Al2 Au1 Ti3(010) surface in Cmmm, orthorhombic, slab thickness = 11.7 Å
functional: r2SCAN+SOC
density of states within about 0.2 eV of the Fermi level: 1.148 states/eV per atom

Pt3 Ti1 in I4/mmm, tetragonal
functional: PBEsol
volume: 14.9 Å³/atom
experiment: Pt3 Ti1 (P-3m1): volume = 14.61 Å³/atom (diffraction)